- SiC2As4 (Pn-3m): DFT (PBEsol) mean atomic volume 69.1 Å3/atom
- SrClI (P4/nmm, No. 129): DFT (r2SCAN) lowest ω_opt(Γ) (< 0 if imaginary) 55.37 1/cm, relative permittivity ε_r (electronic contribution, averaged over directions) 3.645, directionally averaged long-wavelength refractive index 1.909, birefringence Δn (n_e − n_o) -0.010
- thallium indium diselenide (TlInSe2) (R3m, No. 160): PET-MAD-S 1.6 (machine-learned potential) formation energy from the elements -0.66 eV/atom
- BiLi2Na (Immm, No. 71): DFT (r2SCAN) (remark: doubtful: two programs disagree under PBEsol) highest Γ-point phonon frequency of the simulation cell 346.1 1/cm
- SnAl2Ag3Sr6 (C2, No. 5): r²SCAN+D3(BJ)-ATM mean atomic volume 32.5 Å3/atom
- SnGeSi4 (P3m1, No. 156): PET-MAD-S 1.6 (machine-learned potential) lowest ω_opt(Γ) (< 0 if imaginary) 38.27 1/cm
- NbRh2Al3 (P4/mmm), +2% biaxial strain in the (001) plane: DFT (r2SCAN) calculated bandgap energy 0.00 eV
- NiCoNbSi2 (I-4m2, No. 119): PET-OMat-S (machine-learned potential) mean atomic volume 12.9 Å3/atom
- FeCo2Ga (Fm-3m): SOGGA formation energy from the elements -0.27 eV/atom [experiment: formation enthalpy = -103 kJ/mol (give or take 0.027, at 298 K, by direct synthesis calorimetry)]
- In2Al2PSb3 (R3m), -3% biaxial strain in the (0001) plane: AM05 density of states within about 0.2 eV of the Fermi energy 0.059 states/eV per atom, total energy per atom referenced to zero strain 18.21 meV per atom, mean biaxial stress (tension positive) -3.386 GPa
- SnTa3 (Cmcm, No. 63): MS-B86bl density of states within about 0.2 eV of the Fermi energy 0.821 states/eV per atom
- In4TeSe2S (Cm, No. 8): HSE06+D3(BJ) formation energy from the elements -0.55 eV/atom
- PTe (I4/mmm, No. 139): RPA@r²SCAN (remark: doubtful: it includes the strain energy of another functional's geometry) formation energy from the elements 0.32 eV/atom
- TaWGeSi3 (P4mm), -1.6% biaxial strain in the (100) plane: hybrid DFT (HSE06) mean atomic volume 14.0 Å3/atom
- SnGe7Si4 (P1, No. 1): WC (remark: doubtful: it includes the strain energy of another functional's geometry) formation energy from the elements 0.04 eV/atom
- Pb6SSe3Te2 (Pmm2, No. 25): LC-ωPBE calculated E_g^dir 5.021 eV
- AgMgCsS2 (Cmme, No. 67): DFT-LDA (remark: doubtful: the result may owe much to the strain of another method's geometry) calculated E_g^dir 2.209 eV
- CsAlC2S3O3 (P1): DFT (PBEsol) ε(0) 8.5
- InPt2Ti2Sb (I-42d, No. 122): hybrid DFT (HSE06) calculated bandgap energy 1.30 eV
- Ga2ZnS2Te2 (C2, No. 5): DFT-LDA bulk modulus K 47 GPa
- Sc4PSe3 (Pm-3m, No. 221): DFT-LDA (remark: doubtful) density of states within about 0.2 eV of the Fermi energy 0.461 states/eV per atom
- HfLi2I6 (P-31m, No. 162): PET-OMAD-S+D3(BJ) (machine-learned potential) elastic modulus C44 11.11 GPa, polycrystalline Poisson's ratio ν (Hill average) 0.221
- FeV (P2_1/m, No. 11): DFT (r2SCAN) (remark: not the ground state; doubtful) density of states within about 0.2 eV of the Fermi energy 0.805 states/eV per atom, mean Fermi velocity ⟨v_F⟩ 2.858 10⁵ m/s, spin polarization near E_F 45.70 %, largest local magnetic moment (spin contribution) 2.418 μB [experiment: FeV (Pm-3m): ordered moment = 0.91 μB (for Fe, ordered alloy, average Fe moment)]
- Pt2Zr2GeSi (R3m, No. 160): DFT (PBEsol) (remark: without LO-TO splitting) highest-frequency Γ mode without LO–TO splitting 288 1/cm